Q: What does LDA give for FeTi$_{2}$ (I4/mcm)?
A: The cell volume per atom is 14.0 Å^3/atom.

Q: What does optB88-vdW give for Cu$_{2}$AlTi (P4mm)?
A: The cell volume per atom is 13.9 Å^3/atom.
Experimentally, Cu2AlTi (Fm-3m) has a volume of 13.66 Å³/atom (diffraction).

Q: What does GFN1-xTB (tight binding) give for zinc-blende BeTe (pressurized to 0.5 GPa)?
A: The cell volume per atom is 21.3 Å^3/atom.

Q: What does r²SCAN give for B2 AgLa?
A: The cell volume per atom is 27.8 Å^3/atom.
Measurements on AgLa (Pm-3m) find a volume of 26.58 Å³/atom (diffraction).

Task: estimate the r²SCAN result for L12 Al$_{3}$Hf (Pm-3m).
Answer: cell volume per atom 16.8 Å^3/atom

Q: What does vdW-DF-cx give for Li3Sb (Fm-3m) (+1% uniaxial strain along [111])?
A: The cell volume per atom is 18.0 Å^3/atom.
When unstrained Li3Sb (Fm-3m) is measured, the volume is 17.64 Å³/atom (diffraction).

Q: What does PET-OMAD-S (machine-learned potential) give for MgCdSe$_{2}$ (R3m)?
A: The cell volume per atom is 27.2 Å^3/atom.

Task: estimate the PET-OMat-S+D3(BJ) (machine-learned potential) result for zinc-blende CdSe (F-43m).
Answer: cell volume per atom 28.7 Å^3/atom
In experiments on CdSe (P63mc), the volume is 28.05 Å³/atom (diffraction).

Task: estimate the PBE result for Ru$_{2}$P (Fm-3m).
Answer: cell volume per atom 14.2 Å^3/atom
In experiments on Ru2P (Pnma), the volume is 13.09 Å³/atom (diffraction).

Task: estimate the PET-OMat-S (machine-learned potential) result for Ti3NbN4 (P4/mmm).
Answer: cell volume per atom 10.0 Å^3/atom

Task: estimate the r²SCAN result for antifluorite Rb$_{2}$S.
Answer: cell volume per atom 39.1 Å^3/atom
In experiments on it, the volume is 37.31 Å³/atom (diffraction).

Q: What does r²SCAN give for Pd$_{2}$La (P6/mmm)?
A: The cell volume per atom is 22.6 Å^3/atom.

Task: estimate the LDA result for ZnHgCaTe$_{3}$ (P3m1).
Answer: cell volume per atom 33.4 Å^3/atom

Q: What does LDA give for GaPtLi$_{2}$ (F-43m)?
A: The cell volume per atom is 13.1 Å^3/atom.
Experimentally, GaPtLi2 (F-43m) has a volume of 13.97 Å³/atom (diffraction).

Task: estimate the PBE+D4 result for wurtzite InN (P6$_{3}$mc).
Answer: cell volume per atom 15.9 Å^3/atom
Experimentally, it has a volume of 15.39 Å³/atom (diffraction).

Task: estimate the PET-OMat-S+D3(BJ) (machine-learned potential) result for brucite MgH$_{2}$O$_{2}$ ([11-20] axis strained uniaxially by -0.5%).
Answer: cell volume per atom 7.9 Å^3/atom
In experiments on unstrained MgH2O2 (P-3m1), the volume is 8.15 Å³/atom (diffraction).

Task: estimate the PBEsol result for matlockite (PbFCl).
Answer: cell volume per atom 19.8 Å^3/atom
Experiment gives it a volume of 20.40 Å³/atom (diffraction).

Task: estimate the PBEsol result for CsCl-type AuLu.
Answer: cell volume per atom 21.0 Å^3/atom
Experimentally, AuLu (Pm-3m) has a volume of 21.35 Å³/atom (diffraction).

Q: What does RPBE give for zinc-blende AlP (+2% (001) biaxial strain)?
A: The cell volume per atom is 21.8 Å^3/atom.

Q: What does PET-OMAD-S (machine-learned potential) give for La2O2Se (P-3m1)?
A: The cell volume per atom is 20.4 Å^3/atom.
In experiments on it, the volume is 20.44 Å³/atom (diffraction).

Q: What does LDA give for CuAu-ordered AlGaN$_{2}$ (P-4m2)?
A: The cell volume per atom is 10.7 Å^3/atom.

Q: What does LDA give for inverse perovskite AlSc$_{3}$C?
A: The cell volume per atom is 17.3 Å^3/atom.

Q: What does PET-MAD-S 1.6 (machine-learned potential) give for zinc-blende BP (F-43m) (pressurized to 8 GPa)?
A: The cell volume per atom is 11.2 Å^3/atom.
Measurements on BP (F-43m) at ambient pressure find a volume of 11.77 Å³/atom (diffraction).

Q: What does PET-OMAD-S (machine-learned potential) give for half-Heusler CoTiSb?
A: The cell volume per atom is 16.4 Å^3/atom.

Q: What does PBEsol give for chalcopyrite GaLiTe$_{2}$ (pressurized to 0.5 GPa)?
A: The cell volume per atom is 28.9 Å^3/atom.

Task: estimate the RPBE result for MoTiGe (R3m).
Answer: cell volume per atom 17.1 Å^3/atom

Task: estimate the PBEsol result for RhTe2 (Pa-3).
Answer: cell volume per atom 22.1 Å^3/atom
Experiment gives it a volume of 22.27 Å³/atom (diffraction).

Task: estimate the MACE-MPA-0 (machine-learned potential) result for zinc-blende BAs (-1.2% (110) biaxial strain).
Answer: cell volume per atom 13.7 Å^3/atom
Experiment gives unstrained BAs (F-43m) a volume of 13.63 Å³/atom (diffraction).

Q: What does MACE-MPA-0 (machine-learned potential) give for WVHfC$_{2}$ (R3m)?
A: The cell volume per atom is 12.0 Å^3/atom.

Task: estimate the PET-MAD-S 1.6 (machine-learned potential) result for MgCNi$_{3}$ (Pm-3m) (+2% (001) biaxial strain).
Answer: cell volume per atom 11.2 Å^3/atom

Q: What does PBE give for WGeSi (I4mm)?
A: The cell volume per atom is 14.6 Å^3/atom.

Task: estimate the PBEsol result for NbSiAs (P4/nmm) (+2% biaxial strain in the (001) plane).
Answer: cell volume per atom 16.3 Å^3/atom
Experiment gives unstrained NbSiAs (P4/nmm) a volume of 16.04 Å³/atom (diffraction).